Computed values

| compound | symmetry | method | calculated widest gap near the Fermi level [eV] | calculated gap between filled and empty levels [eV] | lab value |
|---|---|---|---|---|---|
| YRbS$_{2}$ | R-3m, #166 | optB88-vdW | 2.301 | 2.301 | YRbS2 (R-3m): band gap = 4.04 eV (doped, band edge in photoluminescence excitation) |
| strontium hexafluorogermanate | R-3, #148 | HSE06 | 8.708 | 8.708 | - |